Compound & Symmetry & Case & experiment & Method & Calculated direct gap E$_g$,dir [eV] \\
\hline
Hf$_3$S$_2$Se$_2$Te$_2$ & C2 & - & - & HSE06+D3 & 1.542 \\
Cd$_2$HgSe$_5$Zn$_2$ & R3m & - & - & HSE06 hybrid DFT & 1.058 \\
MoSSe$_3$W & P2$_1$/m & two-dimensional structure, 4 ML & - & DFT-LDA & 1.376 \\
Na2Cu2ZrS4 & C2/m & (010) surface, 5.5 Å film & - & HSE06 hybrid DFT & 1.512 \\
AcCsS$_2$ (11$\bar{2}$0) & R$\bar{3}$m & 8.9 Å slab & - & HSE06 hybrid DFT & 3.199 \\
Hf$_3$S$_3$Se$_2$Te & R3 & - & - & r2SCAN+D3(BJ) & 1.572 \\
CdPb$_4$S$_5$ (001) & I4/m & 8.8 Å slab & - & HSE06 hybrid DFT & 1.915 \\
In2AsBi & I-42d & (110) surface, 9.2 Å film & - & sX-LDA & 0.728 \\
Ag$_2$HgI$_4$ & I$\bar{4}$2m & - & Ag2HgI4 (I-4): band gap = 2.45 eV (nanostructure, diffuse reflectance) & HSE06 hybrid DFT & 2.357 \\
GeSe$_3$Sn$_2$ (11$\bar{2}$0) & P3m1 & 4.1 Å slab & - & HSE06 hybrid DFT & 1.902 \\
ScIn2N3 & Immm & (010) surface, 4.6 Å film & - & HSEsol & 1.476 \\
AgAlMg$_2$Se$_4$ (100) & I$\bar{4}$2m & 5.9 Å slab & - & HSE06 hybrid DFT & 2.327 \\
In2PAs & Pca21 & (100) surface, 10.9 Å film & - & HSE06 hybrid DFT & 1.107 \\
AsGePZn (010) & Cc & 11.8 Å slab & - & r2SCAN meta-GGA & 1.284 \\
AsScTe (100) & P4/nmm & 3.9 Å slab & - & HSE06 hybrid DFT & 0.791 \\
CaCl$_4$CsRb (100) & I4mm & 10.6 Å slab & - & GAM & 4.848 \\